DFT results

Experiment gives VO (Fm-3m) a volume of 8.57 Å³/atom (diffraction). When rocksalt vanadium monoxide is calculated with PET-OMAD-S (machine-learned potential), the atomic volume is 8.8 Å3/atom.
When CSiO4 in F-43m is calculated with PBE+rVV10L, the atomic volume is 13.5 Å3/atom.